* TlAgSe in Pnma: DFT (PBE) net spin moment 0.00 μB/atom
* MgFe5As3 in P4/nmm: DFT (r2SCAN) volumetric mass density 6.64 g/cc, decomposition energy ΔE_d (compound minus competing phases) 72 meV per atom, cohesive energy 3.87 eV atom⁻¹, density of states at the Fermi energy 0.50 per eV per atom
* MoCoB in Pnma: r2SCAN+rVV10 volumetric mass density 9.16 g/cc, decomposition energy ΔE_d (compound minus competing phases) 2 meV per atom, cohesive energy 6.16 eV atom⁻¹, density of states at the Fermi energy 0.26 per eV per atom
* huntite-type terbium ferroborate: r2SCAN+U (remark: 4f moments left out) maximum local magnetic moment 4.04 μB, spontaneous magnetization 0.00 T, energetic preference for ferromagnetism over the lowest-lying alternative ordering -23 meV per magnetic atom
* MnFeO2 in R-3m: DFT (r2SCAN) volumetric mass density 5.74 g/cc, decomposition energy ΔE_d (compound minus competing phases) 159 meV per atom, cohesive energy 4.93 eV atom⁻¹
* 2H-plumbous iodide: r2SCAN+rVV10 fraction of lead s states at the valence band edge 14 %
* Hf4Os3Ir in Im-3m: DFT (PBE) volume per atom 17.4 Å³/atom
* neptunium(IV) fluoride in C2: DFT (r2SCAN) maximum local magnetic moment 2.62 μB, spontaneous magnetization 0.00 T, energetic preference for ferromagnetism over the lowest-lying alternative ordering -1 meV per magnetic atom
* Ba2ScHO3 in I4mm: hybrid DFT (HSE06) calculated energy gap 4.99 eV
* cinnabar (mercury(II) sulfide): r2SCAN+rVV10 net spin moment 0.00 μB/atom
* CeU2O6 in P3m1: r2SCAN+U volume per atom 13.8 Å³/atom
* Tl2BaHgSe4 in I222: r2SCAN+rVV10 G 21 GPa, E 54 GPa
* Ni2Te in Cmcm: r2SCAN+rVV10 (remark: the magnetic order is undecided) net spin moment 0.00 μB/atom
* iron titanium trioxide in C2: r2SCAN+U formation energy -2.55 eV atom⁻¹; vs expt.: FeTiO3 (R-3): formation enthalpy -295.55 kcal/mol, or -2.5633 eV/atom (298 K)
* Be2SeS in I-42d: diffusion Monte Carlo on cohesion (with LDA's fixed nodes) DMC cohesive energy 4.18 eV atom⁻¹
* RbVN2 in I-42d: DFT (PBE) net spin moment 0.00 μB/atom
* anti-Ruddlesden-Popper Ca4Sb2O in I4/mmm: DFT (PBE) volume per atom 25.9 Å³/atom; vs expt.: volume 25.53 Å³/atom (diffraction)
* Y2Ga3Ge in Pmm2: DFT (r2SCAN) volume per atom 20.6 Å³/atom
* GaCr3S6 in Imm2: DFT (r2SCAN) net spin moment 0.00 μB/atom
* RbCoNiH6 in Imma: DFT (r2SCAN) formation energy -0.09 eV atom⁻¹
* Mn2Ge3O8 in R-3m: hybrid DFT (HSE06) volume per atom 10.7 Å³/atom
* LiVF3 in R3c, transition: Curie: PBE force theorem Weiss constant θ from force-theorem J_ij 17 K, spin-wave bandwidth (magnetic force theorem) 7 meV, spin-wave stiffness D from the magnetic force theorem 5 meV Å²
* AlPO4 in Imm2: DFT (PBE) net spin moment 0.00 μB/atom
* Ni2AlSi in Fm-3m: DFT (r2SCAN) formation energy -0.54 eV atom⁻¹